AcMoO<sub>3</sub> (R-3c) was studied in r2SCAN, where its E<sub>f</sub> equals -2.79 eV per atom. Within r2SCAN, BaO<sub>2</sub>H<sub>2</sub>(O<sub>2</sub>) (P-1) is found to have an E<sub>f</sub> of -1.21 eV per atom. Within r2SCAN+U+rVV10, WHBr<sub>2</sub> (Cmcm) is found to have an E<sub>f</sub> of -0.28 eV per atom. Within r2SCAN+rVV10, Bi<sub>2</sub>HfO<sub>2</sub>(O<sub>2</sub>)Se (Pc) is found to have an E<sub>f</sub> of -1.58 eV per atom. Within r2SCAN, ThMnAl<sub>2</sub> (Cmcm) is found to have an E<sub>f</sub> of -0.36 eV per atom. Within r2SCAN, Co<sub>6</sub>IrPd (Fm-3m) is found to have an E<sub>f</sub> of 0.02 eV per atom. Within r2SCAN, La<sub>4</sub>Co<sub>2</sub>Fe<sub>2</sub>O<sub>11</sub> (Pm) is found to have an E<sub>f</sub> of -2.62 eV per atom. Within r2SCAN+rVV10, orthorhombic SiAs<sub>2</sub> (Pbam) is found to have an E<sub>f</sub> of -0.10 eV per atom. Measurements on it find a formation enthalpy of -11.1 kJ/mol (298 K, direct synthesis drop calorimetry). Within r2SCAN+U, AgMnCl<sub>3</sub> (R-3) is found to have an E<sub>f</sub> of -1.23 eV per atom. LiOH·3H<sub>2</sub>O (P1) was studied in r2SCAN+D4, where its E<sub>f</sub> equals -1.18 eV per atom. CaZn<sub>2</sub>Ga<sub>2</sub> (I4/mmm) was studied in r2SCAN, where its E<sub>f</sub> equals -0.41 eV per atom. Within r2SCAN+rVV10, Rb<sub>2</sub>Sn<sub>2</sub>O<sub>3</sub> (R-3m) is found to have an E<sub>f</sub> of -1.62 eV per atom. ZnMn<sub>3</sub>O<sub>4</sub> (P-1) was studied in r2SCAN+U, where its E<sub>f</sub> equals -1.86 eV per atom. Within r2SCAN, ScBeGe (P6<sub>3</sub>/mmc) is found to have an E<sub>f</sub> of -0.65 eV per atom. Ba<sub>4</sub>Cr<sub>3</sub>Ni<sub>5</sub>As<sub>8</sub> (C2) was studied in r2SCAN, where its E<sub>f</sub> equals -0.75 eV per atom. Li<sub>6</sub>PdSn (Fm-3m) was studied in r2SCAN, where its E<sub>f</sub> equals -0.26 eV per atom. Cs<sub>3</sub>Fe<sub>4</sub>(PO<sub>4</sub>)<sub>4</sub> (P1) was studied in r2SCAN, where its E<sub>f</sub> equals -2.15 eV per atom. Mn2(BF4)F3 (C2) was studied in r2SCAN+U, where its E<sub>f</sub> equals -2.98 eV per atom. Within r2SCAN+U, MgMnO2 (C2/m) is found to have an E<sub>f</sub> of -2.49 eV per atom. CoScAlO<sub>4</sub> (Imma) was studied in r2SCAN+U, where its E<sub>f</sub> equals -2.94 eV per atom. GaCl3 (P21/c) (no spin) was studied in r2SCAN+rVV10, where its E<sub>f</sub> equals -1.36 eV per atom. In experiments on GaCl3 (phase not stated), the formation enthalpy is -125.4 kcal/mol (298 K). Within r2SCAN, CrB-type NbB (Cmcm) is found to have an E<sub>f</sub> of -0.85 eV per atom. Rb<sub>2</sub>CuF<sub>6</sub> (I4/mmm) was studied in r2SCAN, where its E<sub>f</sub> equals -2.21 eV per atom. Ca<sub>2</sub>PF (Pnma) was studied in r2SCAN, where its E<sub>f</sub> equals -2.39 eV per atom. Au<sub>7</sub>P<sub>10</sub>I (P-31m) was studied in r2SCAN, where its E<sub>f</sub> equals -0.19 eV per atom. Within r2SCAN, Ag2SrO2 (I41/amd) is found to have an E<sub>f</sub> of -1.28 eV per atom. Within r2SCAN, LaRh<sub>2</sub>Ge<sub>2</sub> (I4/mmm) is found to have an E<sub>f</sub> of -0.97 eV per atom. Within PBE, EuO<sub>2</sub>H (R-3m) is found to have an E<sub>f</sub> of -2.13 eV per atom. CuTa<sub>3</sub>S<sub>6</sub> (P6<sub>3</sub>22) was studied in r2SCAN+rVV10, where its E<sub>f</sub> equals -1.13 eV per atom. Within r2SCAN, NaTi2Se2S (P-3m1) is found to have an E<sub>f</sub> of -1.43 eV per atom. NaPt2Te (R-3m) was studied in r2SCAN, where its E<sub>f</sub> equals -0.23 eV per atom. Be<sub>11</sub>SiB<sub>2</sub>C<sub>4</sub> (P3m1) was studied in r2SCAN+rVV10, where its E<sub>f</sub> equals -0.17 eV per atom.